Compound	Symmetry	Case	Theory	Remark	Result	expt.
Ga₂B₂N₃Sb	No. 156	lattice parameters set to Ga₂B₂N₃As values	HSE06	-	DOS near EF (about ±0.2 eV) 0.137 states/eV per atom	-
FeNi	No. 221	-	WC	-	DOS near EF (about ±0.2 eV) 1.586 states/eV per atom; average Fermi velocity 2.630 10⁵ m/s; DOS spin polarization near EF -78.70 %; largest atomic spin magnetic moment 2.735 μ_B	FeNi (alloy, Fm-3m): ordered moment = 2.6 μB (for Fe, neutron diffuse scattering)
W₅Ni₄	No. 139	-	PBEsol	-	DOS near EF (about ±0.2 eV) 0.768 states/eV per atom	-
Ni₂CuSe₆	No. 12	under uniaxial strain of -2% in the [010] direction	PBEsol	-	DOS near EF (about ±0.2 eV) 0.524 states/eV per atom; strain energy 2.551 meV per atom; stress along the uniaxial loading direction (positive for tension) -2.425 GPa	-
IrPb₂	No. 12	-	PBEsol	-	DOS near EF (about ±0.2 eV) 0.540 states/eV per atom	-
MgTiFe4	F-43m	-0.5% uniaxial strain along [111]	r²SCAN+rVV10	doubtful	DOS near EF (about ±0.2 eV) 0.988 states/eV per atom; DOS spin polarization near EF -62.81 %; largest atomic spin magnetic moment 2.479 μ_B; orbital part of the moment on the most strongly magnetic element 0.047 μ_B; strain energy 0.227 meV per atom; stress along the uniaxial loading direction (positive for tension) -1.021 GPa	-
TiCoSi	P-62m	-1.5% biaxial strain in the (10-10) plane	r²SCAN	-	DOS near EF (about ±0.2 eV) 0.677 states/eV per atom; strain energy 7.396 meV per atom; mean in-plane stress σ∥ (positive = tensile) -5.935 GPa	-
TaZn₈	No. 139	-	TM	-	DOS near EF (about ±0.2 eV) 0.289 states/eV per atom	-
VMnFeSn	F-43m	-	r²SCAN	-	DOS near EF (about ±0.2 eV) 0.081 states/eV per atom	-
AuIn₄P₂	No. 12	lattice parameters set to AuSn₄P₂ values	WC	-	DOS near EF (about ±0.2 eV) 0.410 states/eV per atom	-
Ti3Cu2Al	P4/mmm	-	r²SCAN+rVV10	-	DOS near EF (about ±0.2 eV) 0.980 states/eV per atom	-
Co2AgCuAl6	P3m1	-	LDA	-	DOS near EF (about ±0.2 eV) 0.358 states/eV per atom	-
La₂TiZnTa₂O₂	No. 115	-	GAM	-	DOS near EF (about ±0.2 eV) 1.221 states/eV per atom	-
Au₄NiGa	No. 65	-	PBEsol	-	DOS near EF (about ±0.2 eV) 0.393 states/eV per atom; modulus of rigidity (Hill average) 27.54 GPa; polycrystalline Young's modulus (Hill) 78.30 GPa; VRH Poisson's ratio 0.422; longitudinal wave velocity of the polycrystalline aggregate 3.527 km/s; transverse sound velocity vt of the polycrystalline aggregate 1.297 km/s	-
Ba2CaRuSe6	I4/m	+2.4% biaxial strain in the (001) plane, other dimensions held	r²SCAN	-	DOS near EF (about ±0.2 eV) 0.519 states/eV per atom; DOS spin polarization near EF -47.05 %; largest atomic spin magnetic moment 0.863 μ_B; strain energy 13.71 meV per atom; mean in-plane stress σ∥ (positive = tensile) 2.248 GPa	-
RhPtCu₂Al₂	No. 42	-	vdW-DF-C09	-	DOS near EF (about ±0.2 eV) 0.512 states/eV per atom	-
hexagonal MnNiSi	-	at 6 gigapascals	r²SCAN	-	DOS near EF (about ±0.2 eV) 0.624 states/eV per atom; DOS spin polarization near EF -33.49 %; largest atomic spin magnetic moment 3.164 μ_B	-
Pt2Se3	R-3m	-1% biaxial strain in the (0001) plane	GFN1-xTB (tight binding)	-	DOS near EF (about ±0.2 eV) 0.310 states/eV per atom	-
CuZnGa₂	No. 63	biaxial ε∥ = -1%, (010) plane	HSE06	-	DOS near EF (about ±0.2 eV) 0.240 states/eV per atom; strain energy 1.859 meV per atom; mean in-plane stress σ∥ (positive = tensile) -1.575 GPa	-
Ti4CoHg3	P4/mmm	on the lattice of Ti4CoZn3	LDA	-	DOS near EF (about ±0.2 eV) 1.242 states/eV per atom	-
CoPtNi₂Si₄	No. 107	-	PBEsol	-	DOS near EF (about ±0.2 eV) 0.336 states/eV per atom; modulus of rigidity (Hill average) 57.62 GPa; polycrystalline Young's modulus (Hill) 156.1 GPa; elastic stiffness c11 257.7 GPa; elastic stiffness c12 176.8 GPa; elastic stiffness c13 130.5 GPa	-
Ba₂Zn₂Ge	No. 15	-	HSE06	doubtful	DOS near EF (about ±0.2 eV) 0.570 states/eV per atom	-
AgCu₂GaTe₄	No. 121	biaxial ε∥ = -1%, (001) plane	r²SCAN	-	DOS near EF (about ±0.2 eV) 0.615 states/eV per atom; strain energy 0.915 meV per atom; mean in-plane stress σ∥ (positive = tensile) -0.405 GPa	-
Zr4CN	Cmmm	-	PBEsol	-	DOS near EF (about ±0.2 eV) 0.637 states/eV per atom	-
Fe₃Al₂B₂	No. 65	-	PBEsol	-	DOS near EF (about ±0.2 eV) 0.626 states/eV per atom; DOS spin polarization near EF 11.39 %; largest atomic spin magnetic moment 1.003 μ_B	-
CoNi₂Li	No. 123	-	MS1	-	DOS near EF (about ±0.2 eV) 0.752 states/eV per atom; average Fermi velocity 3.302 10⁵ m/s; DOS spin polarization near EF -64.37 %; largest atomic spin magnetic moment 1.932 μ_B	-
HfSnPtTe₆	No. 156	-	vdW-DF-cx	-	DOS near EF (about ±0.2 eV) 0.335 states/eV per atom	-
CdAsI	No. 11	lattice parameters set to CdSbI values	rVV10	-	DOS near EF (about ±0.2 eV) 0.234 states/eV per atom; modulus of rigidity (Hill average) 5.85 GPa; polycrystalline Young's modulus (Hill) 13.59 GPa; VRH Poisson's ratio 0.161	-
Cu3Sn	P63/mmc	+1.2% biaxial strain in the (11-20) plane	PBEsol	doubtful	DOS near EF (about ±0.2 eV) 0.287 states/eV per atom	-
Mn₂B	No. 140	at 4 gigapascals	r²SCAN	-	DOS near EF (about ±0.2 eV) 0.772 states/eV per atom	-
TaNbRu₄Co₂	No. 25	-	r²SCAN	-	DOS near EF (about ±0.2 eV) 1.033 states/eV per atom	-
Sc₂FeAl₄Ge₂	No. 139	-	PBEsol	-	DOS near EF (about ±0.2 eV) 0.433 states/eV per atom; modulus of rigidity (Hill average) 58.15 GPa; polycrystalline Young's modulus (Hill) 146.5 GPa; elastic stiffness c11 176.7 GPa; elastic stiffness c12 62.99 GPa; elastic stiffness c13 58.74 GPa	-